crystal  space group  case  functional  remark  result  expt.
HfTaTi2N4  I4/mmm  on the lattice of HfZrTi2N4  DFT-LDA  -  calculated bandgap energy 0.00 eV  -
AlGa₃In₃As₇  #160  -  MN12-SX  -  calculated minimum direct band gap 0.400 eV  -
GaNiMg  #107  -  HISS  -  elastic Debye temperature θD 417.8 K  -
TiGa₃AlO₈  #8  at 5 GPa  r2SCAN+D3(BJ)  -  calculated bandgap energy 3.13 eV  -
BiGd₂O₂  #139  -1% biaxial strain in the (001) plane  r²SCAN  -  magnetic moment 2.80 Bohr magnetons per atom  -
Mg₂Ba₃As₄  #12  -  PET-OMAD-S+D3(BJ) (machine-learned potential)  without LO-TO splitting  highest Γ-point phonon frequency 271 cm-1  -
Sn₂GaAlBa  #119  on the lattice of BaMgGaSn2  HSE  -  calculated bandgap energy 0.00 eV  -
BaTeWO₆  #143  -  r²SCAN  -  average volume per atom 16.3 Å3/atom  -
KY2F7  Cmmm  on the lattice of KSc2F7  mBEEF  -  calculated minimum direct band gap 7.219 eV  -
Ag3BiSe4  C2/m  -  GGA-PBEsol  -  DOS within ~0.2 eV of EF 0.383 states/eV per atom  -
lanthanum scandate  #74  -  MACE-MPA-0 (machine-learned potential)  -  average volume per atom 13.5 Å3/atom  LaScO3 (Pnma): volume 13.31 Å³/atom (diffraction)
InAlGa₂P₂Bi₂  #38  -  GGA-PBEsol  -  E_f -0.05 eV per atom  -